First-principles data

Formula  Space group  Case  observed  Theory  Remark  Result
In2AlP2As  I-4m2, No. 119  -  -  GFN1-xTB (tight binding)  without LO-TO splitting  highest zone-center phonon frequency 364 cm⁻¹
Nb3Sb  Pm-3n, No. 223  +2.4% (110) biaxial strain, out-of-plane dimension fixed  -  r2SCAN+SOC  -  density of states within about 0.2 eV of the Fermi level 0.543 states/eV per atom; energy relative to the unstrained cell 25.22 meV/atom; mean in-plane stress, positive in tension 8.662 GPa
SrCaAu2Zn  Imm2, No. 44  uniaxially strained by +2% along [001]  -  PBEsol  -  lowest optical phonon at the zone centre (negative if imaginary) 55.56 cm⁻¹
SrZnGa  Imm2, No. 44  -  -  PET-OMat-S (machine-learned potential)  -  volume 24.3 Å³ per atom
BaAgBr3  C2/m, No. 12  -  -  vdW-DF3-opt2  doubtful: it includes the strain energy of another functional's geometry  formation energy -1.69 eV per atom
PbSi3C3Sn  Pm, No. 6  -  -  r2SCAN  -  density of states within about 0.2 eV of the Fermi level 0.288 states/eV per atom
Ag2HgSiS2Se2  Fmm2, No. 42  -  -  HISS+SOC  -  calculated smallest direct gap 1.795 eV; hole mass (harmonic mean over directions) 0.673 m_e
TiNiB4  Cmmm, No. 65  -  -  TM  doubtful: it includes the strain energy of another functional's geometry  formation energy -0.52 eV per atom
KAgSe  P4/nmm  -  a = 4.52, c = 7.59 Å (diffraction), density = 4.84 g/cm³ (PbFCl type, X-ray density, X-ray diffraction)  HSE06  -  lattice constant a 4.542 Å; lattice constant c 7.698 Å; density 4.724 g/cm³; mean distance to the nearest neighbour 2.989 Å; mean distance from K to its 9 nearest neighbours 3.407 Å
L12 NbCo3  -  -  -  HISS  -  volume 11.3 Å³ per atom
YCdCu  I4mm, No. 107  with the lattice vectors of YAgCu  -  r2SCAN  -  resistivity times mean free path, ρλ (in the basal plane) 14.12 10⁻¹⁶ Ω m²; resistivity times mean free path, ρλ (along c) 19.43 10⁻¹⁶ Ω m²
MgO  P63mc  -  MgO (Fm-3m): band gap = 7.7 eV (approximate)  HSE03  -  calculated band gap 4.99 eV
Al3GaS4Se2  Cm  -  -  SevenNet-0 (machine-learned potential)  without LO-TO splitting  highest zone-center phonon frequency 432 cm⁻¹
Pd7Zn  I4/mmm  -  -  HSE06  -  volume 14.7 Å³ per atom
AuBiS2  R-3m, No. 166  +1.5% (0001) biaxial strain, out-of-plane dimension fixed  -  PET-OMat-S (machine-learned potential)  -  energy relative to the unstrained cell 3.264 meV/atom; mean in-plane stress, positive in tension 1.146 GPa
BaPdTe  F-43m, No. 216  with the lattice vectors of CaPdTe  -  PET-OMat-S (machine-learned potential)  without LO-TO splitting  highest zone-center phonon frequency 170 cm⁻¹
LaPtNiZn  R3m, No. 160  -  -  PBEsol  -  density of states within about 0.2 eV of the Fermi level 0.509 states/eV per atom; mean Fermi velocity 4.181 10⁵ m/s; Drude plasma energy (mean over directions) 4.170 eV; Drude plasma energy (in the basal plane) 4.588 eV; Drude plasma energy (along c) 3.174 eV; resistivity times mean free path, ρλ (mean over directions) 15.03 10⁻¹⁶ Ω m²
SnSi7  Amm2, No. 38  uniaxially strained by +1.5% along [001]  -  HSE06  -  calculated smallest direct gap 0.956 eV
BaLaZn2Sn2  P-3m1  -  -  r2SCAN  -  resistivity from phonons at 300 K (in the basal plane) 74.82 μΩ cm; resistivity from phonons at 300 K (along c) 3284 μΩ cm; electron-phonon coupling constant λ 0.480; electrons' mean free path at 300 K 3.817 nm
InGaO3  R3c  +0.75% biaxial strain in the (0001) plane  -  PBEsol  -  lowest optical phonon at the zone centre (negative if imaginary) 131.7 cm⁻¹; mean lattice thermal conductivity at 300 K 9.253 W/(m K); lattice thermal conductivity across the c axis at 300 K 9.154 W/(m K); lattice thermal conductivity along the c axis at 300 K 9.450 W/(m K); mean lattice thermal conductivity at 300 K with a single isotope of each element 9.275 W/(m K)
La2Rh  R-3m, No. 166  -  -  HSE06  -  calculated band gap 0.00 eV
LiGaSTe  Cc, No. 9  -  -  PBEsol  -  formation energy -0.80 eV per atom
Rh5Cd  P4/mmm, No. 123  uniaxially strained by -1.2% along [110]  -  r2SCAN+rVV10  -  density of states within about 0.2 eV of the Fermi level 1.229 states/eV per atom; energy relative to the unstrained cell 1.657 meV/atom; uniaxial stress, positive in tension -3.064 GPa
VSn2Se4Te2  C2/m, No. 12  with the lattice vectors of VPt2Se4Te2  -  r2SCAN+SOC  -  net magnetic moment 0.21 μB per atom
Fr2Tl2I3Br  Pm, No. 6  -  -  PBEsol  -  volume 47.1 Å³ per atom
NiAu4Cu2  I4/mmm  -  -  PBEsol  -  density of states within about 0.2 eV of the Fermi level 0.389 states/eV per atom; shear modulus (Hill average) 51.04 GPa; Young's modulus (Hill average) 138.4 GPa; elastic constant C11 242.0 GPa; elastic constant C12 121.0 GPa; elastic constant C13 141.2 GPa
InAl2  R-3m, No. 166  -  -  MACE-MPA-0 (machine-learned potential)  -  formation energy 0.28 eV per atom
YScO2  R-3m  -  -  r2SCAN  -  lowest optical phonon at the zone centre (negative if imaginary) 146.9 cm⁻¹
Ta3W2N5  P-6m2, No. 187  -  -  PBEsol  -  resistivity at 300 K 91.8 μΩ cm
CuPSe  Pmn21, No. 31  -  -  r2SCAN  -  resistivity at 300 K 26.3 μΩ cm
WTiZrSnS8  P-1, No. 2  -  -  r2SCAN  -  volume 22.2 Å³ per atom
CaBiBO4  C2/m  -  -  HSE06+BSE  -  refractive index at 589 nm with excitons 2.189